DFT results

cadmium tin phosphide chalcopyrite
functional: PBEsol on HSE06 bands+SOC
electron mobility at 300 K (mean over directions): 4256 cm²/(V s)
electron mobility at 300 K (in the basal plane): 4126 cm²/(V s)
electron mobility at 300 K (along c): 4517 cm²/(V s)
hole mobility at 300 K (mean over directions): 278.3 cm²/(V s)
hole mobility at 300 K (in the basal plane): 230.2 cm²/(V s)
hole mobility at 300 K (along c): 374.4 cm²/(V s)
expt.: electron mobility 2000 cm²/(V s) (chalcopyrite, 300 K), electron mobility 2000 cm²/(V s) (295 K)

ordered AlP₀.₇₅As₀.₂₅ (P4̄m2, #115), +1% (001) biaxial strain
functional: PBEsol on HSE06 bands+SOC
remark: doubtful
electron mobility at 300 K (mean over directions): 554.6 cm²/(V s)
electron mobility at 300 K (normal to the strained plane): 514.2 cm²/(V s)
hole mobility at 300 K (mean over directions): 127.3 cm²/(V s)
hole mobility at 300 K (in the strained plane, on average): 127.0 cm²/(V s)
hole mobility at 300 K (normal to the strained plane): 127.9 cm²/(V s)

KGaH₂ (Cmcm, #63)
functional: PBEsol on HSE06 bands+SOC
electron mobility at 300 K (mean over directions): 198.4 cm²/(V s)
hole mobility at 300 K (mean over directions): 15.85 cm²/(V s)

MgGa₂GeN₄ (I4̄2m, #121)
functional: PBEsol on HSE06 bands+SOC
electron mobility at 300 K (mean over directions): 1220 cm²/(V s)
electron mobility at 300 K (in the basal plane): 1210 cm²/(V s)
electron mobility at 300 K (along c): 1241 cm²/(V s)
hole mobility at 300 K (mean over directions): 58.52 cm²/(V s)
hole mobility at 300 K (in the basal plane): 55.77 cm²/(V s)
hole mobility at 300 K (along c): 64.00 cm²/(V s)

zinc-blende indium nitride
functional: PBEsol on HSE06 bands+SOC
electron mobility at 300 K (mean over directions): 11470 cm²/(V s)
electron mobility at 300 K (along the stress): 11470 cm²/(V s)
electron mobility at 300 K (across the stress, on average): 11470 cm²/(V s)
hole mobility at 300 K (mean over directions): 96.27 cm²/(V s)
hole mobility at 300 K (along the stress): 96.27 cm²/(V s)
hole mobility at 300 K (across the stress, on average): 96.27 cm²/(V s)
expt.: electron mobility 220 cm²/(V s) (zincblende, 300 K); InN (wurtzite, P63mc): hole mobility 30 cm²/(V s) (300 K)

TaPtTl (F4̄3m, #216)
functional: PBEsol on HSE06 bands+SOC
electron mobility at 300 K (mean over directions): 125.8 cm²/(V s)
hole mobility at 300 K (mean over directions): 313.9 cm²/(V s)

AlB₃P₄ (Cm, #8)
functional: PBEsol on HSE06 bands+SOC
electron mobility at 300 K (mean over directions): 462.6 cm²/(V s)
electron mobility at 300 K (in the strained plane, on average): 514.1 cm²/(V s)
electron mobility at 300 K (normal to the strained plane): 359.7 cm²/(V s)

ordered GaSe₀.₅S₀.₅ (R3m, #160)
functional: PBEsol on HSE06 bands+SOC
electron mobility at 300 K (mean over directions): 102.4 cm²/(V s)
electron mobility at 300 K (in the basal plane): 101.4 cm²/(V s)
electron mobility at 300 K (along c): 104.3 cm²/(V s)
hole mobility at 300 K (mean over directions): 79.39 cm²/(V s)
hole mobility at 300 K (in the basal plane): 27.42 cm²/(V s)
hole mobility at 300 K (along c): 183.3 cm²/(V s)
expt.: GaSe0.5S0.5 (alloy, P63/mmc): electron mobility 80 cm²/(V s) (1.5e+12 carriers per cm³, 295 K, Hall mobility, Hall effect)

ordered Mg₀.₅Zn₀.₅O (P4/nmm, #129)
functional: PBEsol on HSE06 bands+SOC
electron mobility at 300 K (mean over directions): 258.8 cm²/(V s)
electron mobility at 300 K (in the basal plane): 263.8 cm²/(V s)
electron mobility at 300 K (along c): 249.0 cm²/(V s)

ordered Sc₀.₅In₀.₅N (P4̄m2, #115), +1.5% [001] uniaxial strain
functional: PBEsol on HSE06 bands+SOC
electron mobility at 300 K (mean over directions): 667.5 cm²/(V s)
electron mobility at 300 K (along the stress): 547.2 cm²/(V s)
electron mobility at 300 K (across the stress, on average): 727.7 cm²/(V s)
hole mobility at 300 K (mean over directions): 44.23 cm²/(V s)
hole mobility at 300 K (along the stress): 53.16 cm²/(V s)
hole mobility at 300 K (across the stress, on average): 39.77 cm²/(V s)

Sc3AlN4 (C2/m), +1.5% biaxial strain in the (001) plane
functional: PBEsol on HSE06 bands+SOC
electron mobility at 300 K (mean over directions): 502.5 cm²/(V s)
electron mobility at 300 K (in the strained plane, on average): 634.0 cm²/(V s)
electron mobility at 300 K (normal to the strained plane): 239.6 cm²/(V s)
hole mobility at 300 K (mean over directions): 293.7 cm²/(V s)
hole mobility at 300 K (in the strained plane, on average): 220.8 cm²/(V s)
hole mobility at 300 K (normal to the strained plane): 439.4 cm²/(V s)

chalcopyrite BeGeN₂, +0.8% (001) biaxial strain
functional: PBEsol on HSE06 bands+SOC
electron mobility at 300 K (mean over directions): 615.3 cm²/(V s)
electron mobility at 300 K (in the strained plane, on average): 738.2 cm²/(V s)
electron mobility at 300 K (normal to the strained plane): 369.6 cm²/(V s)
hole mobility at 300 K (mean over directions): 95.43 cm²/(V s)
hole mobility at 300 K (in the strained plane, on average): 96.22 cm²/(V s)
hole mobility at 300 K (normal to the strained plane): 93.87 cm²/(V s)

GaAlTeS (P3m1, #156)
functional: PBEsol on HSE06 bands+SOC
electron mobility at 300 K (mean over directions): 45.09 cm²/(V s)
electron mobility at 300 K (in the basal plane): 50.17 cm²/(V s)
electron mobility at 300 K (along c): 34.92 cm²/(V s)
electron mobility at 300 K (in the strained plane, on average): 50.17 cm²/(V s)
electron mobility at 300 K (normal to the strained plane): 34.92 cm²/(V s)
hole mobility at 300 K (mean over directions): 185.5 cm²/(V s)

GaAlN2 (R3m)
functional: PBEsol on HSE06 bands+SOC
electron mobility at 300 K (mean over directions): 1430 cm²/(V s)
electron mobility at 300 K (in the basal plane): 1423 cm²/(V s)
electron mobility at 300 K (along c): 1444 cm²/(V s)
hole mobility at 300 K (mean over directions): 65.32 cm²/(V s)
hole mobility at 300 K (in the basal plane): 89.66 cm²/(V s)
hole mobility at 300 K (along c): 16.65 cm²/(V s)
expt.: Al0.5Ga0.5N (alloy, P63mc): electron mobility 33.6 cm²/(V s) (film, doped, 1.4e+18 carriers per cm³, 295 K, Hall mobility, van der Pauw Hall effect); Al0.5Ga0.5N (alloy, wurtzite, P63mc): hole mobility 2.7 cm²/(V s) (film, 2.2e+17 carriers per cm³, p-type, Mg-doped, on AlN/sapphire template)

TaRuAs (F4̄3m, #216), -1.5% (111) biaxial strain
functional: PBEsol on HSE06 bands+SOC
electron mobility at 300 K (mean over directions): 536.9 cm²/(V s)
electron mobility at 300 K (in the strained plane, on average): 535.7 cm²/(V s)
electron mobility at 300 K (normal to the strained plane): 539.2 cm²/(V s)
hole mobility at 300 K (mean over directions): 181.0 cm²/(V s)
hole mobility at 300 K (in the strained plane, on average): 184.0 cm²/(V s)
hole mobility at 300 K (normal to the strained plane): 174.9 cm²/(V s)

Zr₂N₂O (I4/mmm, #139), +1.6% (001) biaxial strain
functional: PBEsol on HSE06 bands+SOC
electron mobility at 300 K (mean over directions): 182.0 cm²/(V s)
electron mobility at 300 K (in the strained plane, on average): 271.9 cm²/(V s)
electron mobility at 300 K (normal to the strained plane): 2.041 cm²/(V s)
hole mobility at 300 K (mean over directions): 74.65 cm²/(V s)
hole mobility at 300 K (in the strained plane, on average): 111.7 cm²/(V s)
hole mobility at 300 K (normal to the strained plane): 0.498 cm²/(V s)

CaMgS2 (P4/mmm)
functional: PBEsol on HSE06 bands+SOC
electron mobility at 300 K (mean over directions): 71.37 cm²/(V s)
electron mobility at 300 K (in the basal plane): 67.30 cm²/(V s)
electron mobility at 300 K (along c): 79.52 cm²/(V s)
electron mobility at 300 K (in the strained plane, on average): 67.30 cm²/(V s)
electron mobility at 300 K (normal to the strained plane): 79.52 cm²/(V s)

SiSbH (R3m)
functional: PBEsol on HSE06 bands+SOC
electron mobility at 300 K (mean over directions): 347.9 cm²/(V s)
electron mobility at 300 K (in the basal plane): 385.2 cm²/(V s)
electron mobility at 300 K (along c): 273.5 cm²/(V s)

CsIrS2 (P63/mmc)
functional: PBEsol on HSE06 bands+SOC
electron mobility at 300 K (mean over directions): 109.3 cm²/(V s)
electron mobility at 300 K (in the basal plane): 134.5 cm²/(V s)
electron mobility at 300 K (along c): 58.84 cm²/(V s)
hole mobility at 300 K (mean over directions): 18.26 cm²/(V s)
hole mobility at 300 K (in the basal plane): 24.49 cm²/(V s)
hole mobility at 300 K (along c): 5.787 cm²/(V s)

GeSi2 (I41/amd), +0.8% biaxial strain in the (001) plane
functional: PBEsol on HSE06 bands+SOC
electron mobility at 300 K (mean over directions): 1388 cm²/(V s)
electron mobility at 300 K (in the strained plane, on average): 2021 cm²/(V s)
electron mobility at 300 K (normal to the strained plane): 120.5 cm²/(V s)
hole mobility at 300 K (mean over directions): 2385 cm²/(V s)
hole mobility at 300 K (in the strained plane, on average): 2279 cm²/(V s)
hole mobility at 300 K (normal to the strained plane): 2599 cm²/(V s)

Mg2STe (P3m1), +1.5% biaxial strain in the (0001) plane
functional: PBEsol on HSE06 bands+SOC
electron mobility at 300 K (mean over directions): 192.1 cm²/(V s)
electron mobility at 300 K (in the strained plane, on average): 190.0 cm²/(V s)
electron mobility at 300 K (normal to the strained plane): 196.2 cm²/(V s)
hole mobility at 300 K (mean over directions): 29.29 cm²/(V s)
hole mobility at 300 K (in the strained plane, on average): 43.11 cm²/(V s)

Al₂BP₃ (I4̄m2, #119)
functional: PBEsol on HSE06 bands+SOC
electron mobility at 300 K (mean over directions): 510.1 cm²/(V s)
electron mobility at 300 K (in the basal plane): 687.1 cm²/(V s)
electron mobility at 300 K (along c): 156.3 cm²/(V s)
hole mobility at 300 K (mean over directions): 314.6 cm²/(V s)
hole mobility at 300 K (in the basal plane): 323.9 cm²/(V s)
hole mobility at 300 K (along c): 295.9 cm²/(V s)

Ga₂BP₃ (I4̄m2, #119)
functional: PBEsol on HSE06 bands+SOC
electron mobility at 300 K (mean over directions): 227.5 cm²/(V s)
electron mobility at 300 K (in the basal plane): 339.1 cm²/(V s)
electron mobility at 300 K (along c): 4.336 cm²/(V s)
hole mobility at 300 K (mean over directions): 616.8 cm²/(V s)
hole mobility at 300 K (in the basal plane): 605.6 cm²/(V s)
hole mobility at 300 K (along c): 639.1 cm²/(V s)

3R-MoSe2 (R3m), -1.2% biaxial strain in the (0001) plane
functional: PBEsol on HSE06 bands+SOC
electron mobility at 300 K (mean over directions): 198.4 cm²/(V s)
electron mobility at 300 K (in the strained plane, on average): 181.1 cm²/(V s)
electron mobility at 300 K (normal to the strained plane): 233.2 cm²/(V s)
hole mobility at 300 K (mean over directions): 146.5 cm²/(V s)
hole mobility at 300 K (in the strained plane, on average): 167.5 cm²/(V s)
expt.: MoSe2 (P63/mmc): electron mobility 15 cm²/(V s) (298 K, n-type)

InB₃N₄ (Cm, #8)
functional: PBEsol on HSE06 bands+SOC
electron mobility at 300 K (mean over directions): 110.0 cm²/(V s)
electron mobility at 300 K (in the strained plane, on average): 83.94 cm²/(V s)
electron mobility at 300 K (normal to the strained plane): 162.2 cm²/(V s)
hole mobility at 300 K (mean over directions): 12.99 cm²/(V s)
hole mobility at 300 K (in the strained plane, on average): 18.04 cm²/(V s)
hole mobility at 300 K (normal to the strained plane): 2.885 cm²/(V s)

ScGaAl₂N₄ (P4̄2m, #111), -3% [001] uniaxial strain
functional: PBEsol on HSE06 bands+SOC
electron mobility at 300 K (mean over directions): 322.1 cm²/(V s)
electron mobility at 300 K (along the stress): 327.0 cm²/(V s)
electron mobility at 300 K (across the stress, on average): 319.7 cm²/(V s)

ordered Sc₀.₅Al₀.₅N (R3m, #160), -2% (112̄0) biaxial strain
functional: PBEsol on HSE06 bands+SOC
electron mobility at 300 K (mean over directions): 44.83 cm²/(V s)
electron mobility at 300 K (in the strained plane, on average): 44.03 cm²/(V s)
electron mobility at 300 K (normal to the strained plane): 46.44 cm²/(V s)

cubic gallium nitride, under +1.2% shear between [110] and [001]
functional: PBEsol on HSE06 bands+SOC
electron mobility at 300 K (mean over directions): 2114 cm²/(V s)
hole mobility at 300 K (mean over directions): 116.8 cm²/(V s)
expt.: unstrained GaN (zincblende, F-43m): hole mobility 350 cm²/(V s) (300 K); unstrained GaN (β, F-43m): electron mobility 760 cm²/(V s) (300 K)

Sc2InGaN4 (P2/m), +1.6% biaxial strain in the (001) plane
functional: PBEsol on HSE06 bands+SOC
remark: doubtful
electron mobility at 300 K (mean over directions): 124.2 cm²/(V s)
electron mobility at 300 K (in the strained plane, on average): 139.7 cm²/(V s)
electron mobility at 300 K (normal to the strained plane): 93.07 cm²/(V s)
hole mobility at 300 K (mean over directions): 90.25 cm²/(V s)
hole mobility at 300 K (in the strained plane, on average): 68.19 cm²/(V s)
hole mobility at 300 K (normal to the strained plane): 134.4 cm²/(V s)

KSrAs (F4̄3m, #216)
functional: PBEsol on HSE06 bands+SOC
remark: doubtful
electron mobility at 300 K (mean over directions): 179.8 cm²/(V s)

MgMoN₂ (P6₃/mmc, #194), +2% (0001) biaxial strain
functional: PBEsol on HSE06 bands+SOC
electron mobility at 300 K (mean over directions): 160.7 cm²/(V s)
electron mobility at 300 K (in the strained plane, on average): 241.0 cm²/(V s)
electron mobility at 300 K (normal to the strained plane): 0.094 cm²/(V s)
hole mobility at 300 K (mean over directions): 471.3 cm²/(V s)
hole mobility at 300 K (in the strained plane, on average): 610.2 cm²/(V s)
hole mobility at 300 K (normal to the strained plane): 193.4 cm²/(V s)

ordered Sn₀.₂₅Si₀.₇₅ (P4̄m2, #115), external pressure of 0.5 GPa
functional: PBEsol on HSE06 bands+SOC
remark: doubtful
electron mobility at 300 K (mean over directions): 1910 cm²/(V s)
electron mobility at 300 K (in the basal plane): 1326 cm²/(V s)
electron mobility at 300 K (along c): 3077 cm²/(V s)
hole mobility at 300 K (mean over directions): 3421 cm²/(V s)
hole mobility at 300 K (in the basal plane): 3448 cm²/(V s)
hole mobility at 300 K (along c): 3369 cm²/(V s)